At the r2SCAN level, CsKMg2F6 in Fm-3m shows a magnetic moment per atom of 0.0 Bohr magnetons per atom.
According to r2SCAN, LuCuGa3 in I-4m2 has a magnetic moment per atom of 0.0 Bohr magnetons per atom.
At the r2SCAN level, CeNi2Ge2 in I4/mmm shows a magnetic moment per atom of 0.0 Bohr magnetons per atom.
At the r2SCAN+rVV10 level, CaSn2N2 in P-3m1 shows a magnetic moment per atom of 0.0 Bohr magnetons per atom.
According to r2SCAN+rVV10, orthorhombic LaBO3 in Pnma, #62 has a magnetic moment per atom of 0.0 Bohr magnetons per atom.
According to r2SCAN+rVV10, orthorhombic SnK4Se4 in Pnma, #62 has a magnetic moment per atom of 0.0 Bohr magnetons per atom.
According to r2SCAN, cubic BeNa2F4 in Fd-3m, #227 has a magnetic moment per atom of 0.0 Bohr magnetons per atom.
According to r2SCAN, tetragonal Sm2SrS2F4 in P-4m2, #115 (remark: 4f moments left out) has a magnetic moment per atom of 0.0 Bohr magnetons per atom.
According to r2SCAN+rVV10, trigonal Te5O12F6 in P-3, #147 has a magnetic moment per atom of 0.0 Bohr magnetons per atom.
At the r2SCAN+rVV10 level, paralaurionite (PbOHCl) shows a magnetic moment per atom of 0.0 Bohr magnetons per atom.
At the r2SCAN level, hexagonal CuAcSi in P-6m2, #187 shows a magnetic moment per atom of 0.0 Bohr magnetons per atom.
According to r2SCAN+rVV10, hexagonal AlAuBa in P6_3/mmc, #194 (remark: the magnetic order is undecided) has a magnetic moment per atom of 0.0 Bohr magnetons per atom.
According to r2SCAN, monoclinic Os2W in C2/m, #12 has a magnetic moment per atom of 0.0 Bohr magnetons per atom.
At the r2SCAN level, SrPtSb-type PtBaAs shows a magnetic moment per atom of 0.0 Bohr magnetons per atom.
According to r2SCAN, tetragonal Ni2HfSi3 in I4/mmm, #139 has a magnetic moment per atom of 0.0 Bohr magnetons per atom.
At the r2SCAN level, monoclinic Cu12La7Sr5O36 in C2, #5 shows a magnetic moment per atom of 0.0 Bohr magnetons per atom.
At the r2SCAN level, UCu2Si2 in I4/mmm shows a magnetic moment per atom of 0.0 Bohr magnetons per atom. In the lab, it shows a net moment of 0.35 μB/atom (at 2 K, by magnetisation measurements, on a single crystal).
At the optB86b-vdW level, KLiO in P4/nmm shows a magnetic moment per atom of 0.0 Bohr magnetons per atom.
At the r2SCAN level, C11b Pd2Hf shows a magnetic moment per atom of 0.0 Bohr magnetons per atom.
At the r2SCAN+rVV10 level, hexagonal CdZr2C in P6_3/mmc, #194 shows a magnetic moment per atom of 0.0 Bohr magnetons per atom.
At the r2SCAN level, monoclinic GaInLi2S4 in P2_1, #4 shows a magnetic moment per atom of 0.0 Bohr magnetons per atom.
According to r2SCAN, tetragonal ZrLaN2 in P4/nmm, #129 has a magnetic moment per atom of 0.0 Bohr magnetons per atom.
According to r2SCAN+rVV10, tetragonal AlThCN in P4/nmm, #129 has a magnetic moment per atom of 0.0 Bohr magnetons per atom.
At the r2SCAN+rVV10 level, Na2HfCl6 in P21/c shows a magnetic moment per atom of 0.0 Bohr magnetons per atom.
At the r2SCAN+rVV10 level, LaRh2Si2 in I4/mmm shows a magnetic moment per atom of 0.0 Bohr magnetons per atom.
According to r2SCAN, Rh5Ga4Ge in R-3m has a magnetic moment per atom of 0.0 Bohr magnetons per atom.
According to r2SCAN, rocksalt NaF has a magnetic moment per atom of 0.0 Bohr magnetons per atom.
According to r2SCAN+rVV10, LiTlCl4 in P21/c has a magnetic moment per atom of 0.0 Bohr magnetons per atom.
According to r2SCAN, tetragonal Al6LaBa in P4/nmm, #129 (remark: the magnetic order is undecided) has a magnetic moment per atom of 0.0 Bohr magnetons per atom.
At the r2SCAN+U level, hexagonal FeYO3 in P6_3/mmc, #194 shows a magnetic moment per atom of 0.0 Bohr magnetons per atom.
At the r2SCAN level, monoclinic GdLa3O6 in Pm, #6 shows a magnetic moment per atom of 0.0 Bohr magnetons per atom.
According to r2SCAN, monoclinic ZrCu2GeS4 in Cm, #8 has a magnetic moment per atom of 0.0 Bohr magnetons per atom.